First-principles data

[LAK] TiCu4 (I4/m) (remark: doubtful: it includes the strain energy of another functional's geometry): ΔHf = -0.02 eV per atom [lab value: TiCu4 (Pnma): formation enthalpy -27.65 kJ/mol, or -0.05731 eV/atom (calorimetry)]
[BEEF-vdW] tetragonal Ru₅TaSi₄ (P4/mmm): ΔHf = -0.59 eV per atom
[OFR2] trigonal ordered In₀.₃₇₅Ga₀.₆₂₅Sb (P3m1) (remark: doubtful: it includes the strain energy of another functional's geometry): ΔHf = -0.15 eV per atom
[PBEsol] rhombohedral Cu₃Ni₄ (R3): ΔHf = 0.03 eV per atom